Computed values

[DFT (PBE)] TaRuO4 in #65: B0 = 229 GPa
[HSE06 hybrid DFT] ZrHf2TiS8 in #21: calculated smallest direct gap = 0.909 eV
[DFT (PBE)] Cd3MnS4 in #25: magnetic moment per atom = 0.00 μB per atom
[GLLB-SC] CsPbCl3 (cesium lead chloride) in #140, lattice parameters set to CsPbBr3 values: calculated smallest direct gap = 4.502 eV
[DFT (PBE)] rhombohedral aluminum carbide, +1.2% uniaxial strain parallel to [1-100]: c-axis lattice parameter = 25.09 Å, density = 2.911 g cm⁻³, average distance from each atom to its closest neighbor = 1.975 Å, minimum distance from C to its nearest neighbors = 1.928 Å, maximum first-shell bond length around carbon = 2.210 Å, average strain perpendicular to the loading direction = -0.259 % [expt.: unstrained Al4C3 (R-3m): a = 3.33, c = 24.89 Å (X-ray diffraction); unstrained Al4C3 (hexagonal, R-3m): density 2.99 g/cm³]
[DFT-LDA] Ta2NbC3 in #12 (remark: doubtful: it includes the strain energy of another functional's geometry): formation energy = -0.66 eV/atom
[PET-OMat-S (machine-learned potential)] RhO2 in P42/mnm, +2.25% uniaxial strain along [110], other dimensions held: energy difference ΔE with respect to the unstrained lattice = 6.431 meV per atom, uniaxial tensile stress (negative in compression) = 8.377 GPa
[DFT (PBEsol)] Rh in Fm-3m: density of states within about 0.2 eV of the Fermi energy = 1.282 states/eV per atom, avg. Fermi velocity vF = 6.204 10⁵ m/s, Voigt–Reuss–Hill shear modulus = 177.3 GPa, polycrystalline Young's modulus (Hill) = 443.9 GPa, second-order elastic constant C11 = 475.2 GPa, second-order elastic constant C12 = 208.8 GPa [expt.: shear modulus 150 GPa (fcc, 293 K), Young's modulus 386 GPa (fcc), C11 412.6 GPa (single crystal, 300 K), C12 194 GPa (single crystal)]
[PET-OMAD-S (machine-learned potential)] PtBi (platinum monobismuthide) in #194, lattice parameters set to PtSn values: lowest Γ-point phonon frequency excluding acoustic modes (imaginary reported as negative) = 94.72 1/cm
[SevenNet-0 (machine-learned potential)] MnTe (manganese telluride) in #194, biaxial ε∥ = +2.4%, (0001) plane: energy difference ΔE with respect to the unstrained lattice = 5.846 meV per atom, average in-plane stress (tensile positive) = 1.649 GPa
[DFT (PBE)] MoCoB in #62, biaxial ε∥ = -0.5%, (010) plane: mean atomic volume = 10.2 A^3/atom [expt.: unstrained MoCoB (Pnma): volume 10.39 Å³/atom (diffraction)]
[PET-OMat-S (machine-learned potential)] InB2N2P in #8: lowest Γ-point phonon frequency excluding acoustic modes (imaginary reported as negative) = -52.52 1/cm
[DFT-LDA] Pb2HfZrO6 in #123, pressure: 4 GPa: lowest Γ-point phonon frequency excluding acoustic modes (imaginary reported as negative) = -137.6 1/cm
[SevenNet-l3i5 (machine-learned potential)] BaPd2PAs in #99: Voigt–Reuss–Hill shear modulus = 22.71 GPa, polycrystalline Young's modulus (Hill) = 60.46 GPa, second-order elastic constant C11 = 122.3 GPa, second-order elastic constant C12 = 12.36 GPa, second-order elastic constant C13 = 45.42 GPa, second-order elastic constant C33 = 86.20 GPa
[DFT (PBE)] MoC in P63/mmc: mean atomic volume = 10.5 A^3/atom
[DFT (PBEsol)] crednerite CuMnO2, +0.75% uniaxial strain parallel to [010]: maximum first-shell bond length around oxygen = 1.934 Å
[DFT (PBE)] Hf5ZrN6 in #10, biaxial ε∥ = +1%, (001) plane: density of states within about 0.4 eV of the Fermi energy = 0.286 states/eV per atom
[DFT-LDA] NiHgF3 in Pm-3m, spins alternating (001) planes: mean atomic volume = 12.0 A^3/atom
[DFT (PBE)] In4Al4P4Sb3As in R3m, +0.5% biaxial strain in the (0001) plane: strain perpendicular to the (0001) plane = -0.258 %
[r2SCAN meta-GGA] TaSiC2 in #186: density of states within about 0.4 eV of the Fermi energy = 0.232 states/eV per atom
[SevenNet-l3i5 (machine-learned potential)] CuSbSe2 (copper antimony diselenide) in #160 (remark: without LO-TO splitting): highest phonon wavenumber at q = 0 (without LO–TO splitting) = 181 1/cm [expt.: CuSbSe2 (Pnma): highest zone-centre phonon 223.1 cm⁻¹ (film, far-infrared FTIR)]
[DFT (PBE)] MgGeN2 in R3m (remark: doubtful: the gap is so narrow that the bands may be crossed or inverted): calculated smallest direct gap = 0.099 eV [expt.: MgGeN2 (Pna21): band gap 4.28 eV (film, optical transmittance)]
[AM05] cubic lithium sulfide, biaxial ε∥ = -1%, (001) plane: calculated smallest direct gap = 4.314 eV
[BLYP] B2AsSb in #160: conduction-band effective mass = 0.31 m_0
[LAK] Hf3SnO8 in #21, lattice parameters set to Hf3TiO8 values: conduction-band effective mass = 0.65 m_0
[MACE-MPA-0+D3(BJ) (machine-learned potential)] MgCdZn2Se4 in Pm: B0 = 54 GPa
[DFT (PBE)] CsRbMnH6 in #216: largest on-site spin moment = 3.009 μ_B
[DFT-LDA] WMo3Te8 in #25 (remark: doubtful): reciprocal of the direction-averaged inverse hole effective mass = 1.495 m_0
[LAK] BaPbZr2O6 in #123, biaxial ε∥ = +1%, (001) plane: calculated band-gap energy = 3.79 eV
[DFT (PBE)] Mn2Co2N in #65, +1% uniaxial strain parallel to [100]: maximum first-shell bond length around nitrogen = 1.968 Å, average strain perpendicular to the loading direction = -0.351 %
[HSE06 hybrid DFT] LaYAl2O6 in #121, -0.8% uniaxial strain parallel to [100]: calculated band-gap energy = 5.15 eV
[DFT (PBEsol)] In6PNAs2Sb2 in #8, [100]–[010] shear strain: +1.2%: energy difference ΔE with respect to the unstrained lattice = 0.388 meV per atom, σ_shear = 0.384 GPa